Computed values

crystal; space group; system; functional; remark; result; observed
Hf₂NbO₈Y; I4̄, #82; -; MACE-MPA-0 (machine-learned potential); without LO-TO splitting; top optical phonon 778 cm-1; -
MoPV; P6̄2m, #189; cell parameters taken from NbVP; r2SCAN; -; density of states within about 0.2 eV of the Fermi level 0.834 states/eV per atom; -
O₆Pd₂RaSr; P3m1, #156; -; r2SCAN; -; energy of formation -1.58 eV/atom; -
C₂NNbZr₂; I4/mmm, #139; -; HISS; -; computed band gap 0.00 eV; -
ordered Sc₂Zr₀.₅Ti₀.₅In₃; I4/mmm, #139; -; HSE06; -; energy of formation -0.47 eV/atom; -
C38-type AlGeMn; -; -; WC; -; net moment 0.68 μB/atom; net moment 0.567 μB/atom (extrapolated to 0 K, by magnetisation measurements, on a single crystal)
MgOY₃; Pm3̄m, #221; -; r2SCAN; -; "Poisson's ratio (Hill average) 0.211; longitudinal speed of sound in a polycrystal 5.664 km/s; transverse speed of sound in a polycrystal 3.429 km/s; elastic Debye temperature 399.1 K"; -
S₂ScZn; R3̄m, #166; -; BEEF-vdW; -; energy of formation -1.19 eV/atom; -
B₄GaP₄Sb; Imm2, #44; -; PET-OMAD-S (machine-learned potential); -; lowest optical phonon at the zone centre (negative if imaginary) 90.94 cm⁻¹; -
MgN₂Ta; R3̄m, #166; -; BEEF-vdW; -; "density of states within about 0.2 eV of the Fermi level 0.269 states/eV per atom; mean Fermi velocity 6.503 10⁵ m/s"; -
BaO₆PV; P312, #149; -; r²SCAN+D3(BJ); -; energy of formation -2.62 eV/atom; -
B2 AlCo; -; under +2.4% shear between [110] and [001]; HISS; -; "density of states within about 0.2 eV of the Fermi level 0.178 states/eV per atom; mean Fermi velocity 3.667 10⁵ m/s; energy relative to the unstrained cell 3.639 meV/atom; shear stress 4.434 GPa"; -
Al₃Sc; R3̄m, #166; -; r2SCAN; -; "density 3.052 g/cm³; mean distance to the nearest neighbour 2.814 Å; lattice constant a 5.838 Å; lattice constant c 20.89 Å; mean distance from the Sc site to its 12 nearest neighbours 2.912 Å"; Al3Sc (Pm-3m): density 3.032 g/cm³ (X-ray density)
ordered GaP₀.₂Sb₀.₈; I4̄, #82; -; PET-OMat-S+D3(BJ) (machine-learned potential); -; volume 26.8 Å³/atom; -
As₃In₅O₂S; Pmm2, #25; -0.8% uniaxial deformation along [100]; r2SCAN; -; lowest optical phonon at the zone centre (negative if imaginary) -25.85 cm⁻¹; -
AsNaTe₂Zr₂; R3̄m, #166; -; MACE-MPA-0 (machine-learned potential); -; bulk modulus 46 GPa; -